Simulation summary

HSE06 hybrid DFT predicts that YLuLa2O6 (P-3m1) has a strong-absorption edge at α = 10 × 10⁴ cm⁻¹ of 5.768 eV, a reflectance (589 nm) of 10.88 %, an index of refraction at 589 nm of 1.985, an Im(ñ) at 589 nm of 0.000, an index of refraction at 193 nm of 2.546 and an Im(ñ) at 193 nm of 0.466. r2SCAN meta-GGA gives In2GaAlS4 (I-4) a cell volume per atom of 25 A^3/atom. Measurements on Cd3Y (Cmcm) at ambient pressure find a volume of 23.13 Å³/atom (diffraction). PET-OMat-S (machine-learned potential) gives Cd3Y (Cmcm, orthorhombic) (at 2 gigapascals) a cell volume per atom of 24 A^3/atom. HSE06 hybrid DFT gives InO8Ta2Y (P2, monoclinic) a strong-absorption edge at α = 10 × 10⁴ cm⁻¹ of 5.798 eV, a reflectance (589 nm) of 12.01 %, an index of refraction at 589 nm of 2.061, an Im(ñ) at 589 nm of 0.000, an index of refraction at 193 nm of 3.019 and an Im(ñ) at 193 nm of 0.561. r2SCAN meta-GGA predicts that HfSeTe (I212121, orthorhombic) has a strong-absorption edge at α = 10 × 10⁴ cm⁻¹ of 2.180 eV, a reflectance (589 nm) of 27.89 %, an index of refraction at 589 nm of 3.187, an Im(ñ) at 589 nm of 0.381, an index of refraction at 193 nm of 1.531 and an Im(ñ) at 193 nm of 1.235. MACE-MPA-0 (machine-learned potential) gives Li8Pd (I4/mmm, tetragonal) an incompressibility of 23 GPa. GGA-PBEsol gives Ni7Pd (P-6m2, hexagonal) a heat of formation of 0.1 eV/atom. MS1 gives Ba2CuO6U (I4/mmm, tetragonal) a magnetic moment per atom of 0.1 μB/atom. TPSS predicts that PdTa3 (Cmmm, orthorhombic) (at 8 gigapascals) has a cell volume per atom of 16 A^3/atom. PET-OMat-S (machine-learned potential) gives MnNi3Pd3Pt (P-4m2, tetragonal) a heat of formation of -0.1 eV/atom. GGA-PBEsol gives CdPbSe3Sn (P3m1, trigonal) an isotropic shear modulus μ (Hill approximation) of 23.86 GPa, an aggregate Young's modulus Y (VRH) of 63.18 GPa, an elastic stiffness coefficient c11 of 90.70 GPa, an elastic stiffness coefficient c12 of 43.11 GPa, an elastic stiffness coefficient c13 of 47.39 GPa and an elastic stiffness coefficient c33 of 80.77 GPa. HSE12s gives CrHf2N4Zr (Pmmm, orthorhombic) a magnetic moment per atom of 0.4 μB/atom. Experiment gives C12H6Se6 (C2/c) a volume of 16.01 Å³/atom (295 K, diffraction). DFT-LDA predicts that C12H6Se6 (C2/c, monoclinic) has a cell volume per atom of 14 A^3/atom. rev-vdW-DF2 gives ZrTaSn2S8 (P2/m) a mean density of states in a window of roughly ±0.4 eV centred on EF of 0.230 states/eV per atom. PET-MAD-S 1.6 (machine-learned potential) predicts that Rb2CaCl2I2 (I4/mmm) has an incompressibility of 16 GPa. r²SCAN+SOC predicts that CuIn4O7 (C2/m, monoclinic) (at 4 gigapascals) has a mean density of states in a window of roughly ±0.4 eV centred on EF of 0.076 states/eV per atom.